First-principles data

compound & space group & system & functional & volume per atom [Å³ per atom] & observed \\
\hline
AgCuHgSnS4 & I-4 & - & PET-OMAD-S (machine-learned potential) & 22.3 & - \\
AuCu2GaS4 & No. 121 & biaxial ε_∥ = +1%, (001) plane & r²SCAN & 19.2 & - \\
Cd2Zn3Se3Te2 & R3m & at 1 GPa & GGA-PBEsol & 26.4 & - \\
NbV4Rh & F-43m & -3% uniaxial strain along [001] & r²SCAN & 14.1 & - \\
GaAl3P4 & Pmm2 & +1.5% biaxial strain in the (100) plane & GFN1-xTB (tight binding) & 22.1 & - \\
HfMgO6Sc2 & No. 146 & - & SCAN & 11.5 & - \\
NiIn & Cmmm & at 9 GPa & GGA-PBEsol & 14.1 & - \\
CrHfN4Ti2 & No. 65 & +1% axial strain in the [010] direction & GGA-PBEsol & 9.6 & - \\
HgMgTe4Zn2 & No. 160 & - & HSE & 31.7 & - \\
AuCl3 & No. 14 & at 1 GPa & PET-MAD-S 1.6+D3(BJ) (machine-learned potential) & 24.1 & AuCl3 (P21/c) at ambient pressure: volume 26.81 Å³/atom (diffraction) \\
RbSc5Se4Te4 & No. 8 & biaxial ε_∥ = +3.6%, (001) plane & GGA-PBEsol & 29.0 & - \\
Cr5Ga2Ti & No. 115 & - & r²SCAN & 12.4 & - \\